With HSE06, we obtain for cesium zirconium chloride (Fm-3m) a theoretical VBM–CBM gap of 5.11 eV. Experiment gives Cs2ZrCl6 (Fm-3m) an optical gap of 4.77 eV (nanostructure, UV-visible absorption onset). With mBEEF, we obtain for SnNi<sub>2</sub>Sb (Pbcm) a theoretical VBM–CBM gap of 0.00 eV. With PBEsol+DMFT, we obtain for the (11-20) surface of Fe3CoNi3 (R3m) (3.7 Å film) a theoretical VBM–CBM gap of 0.00 eV. With DSH, we obtain for AgNaTeI<sub>6</sub> (R3) a theoretical VBM–CBM gap of 3.04 eV.